Formula; Symmetry; System; Theory; Remark; Result; measured
TlSb2; P6/mmm, no. 191; -; DFT-LDA; -; bulk modulus 55 GPa; -
elemental lead (Pb); Pm-3n, no. 223; -; r2SCAN meta-GGA; doubtful: the k-mesh, or the interpolation on it, may be too coarse; density of states within about 0.2 eV of the Fermi level 0.623 states/eV per atom; -
scheelite-type LuVO4; I41/a; -; DFT (PBEsol); -; volume 11.2 Å³ per atom; LuVO4 (I41/amd): volume = 12.80 Å³/atom (298 K, diffraction)
Rb4ZrTiAs4; I222, no. 23; -; r2SCAN meta-GGA; -; "transverse speed of sound in a polycrystal 1.491 km/s; elastic Debye temperature 151.3 K"; -
FeCoSi; P3m1, no. 156; (11-20) biaxial strain, ε = +2%; WC; -; net magnetic moment 0.95 μB per atom; -
CdHgSn2S4; I-42m; -; MACE-MPA-0 (machine-learned potential); -; formation energy -0.26 eV per atom; -
Cs2KMoCl6; Fm-3m, no. 225; -; HSE06 hybrid DFT; -; bulk modulus 18 GPa; -
NaGdRuH6; F-43m, no. 216; -; SevenNet-0 (machine-learned potential); -; volume 9.9 Å³ per atom; -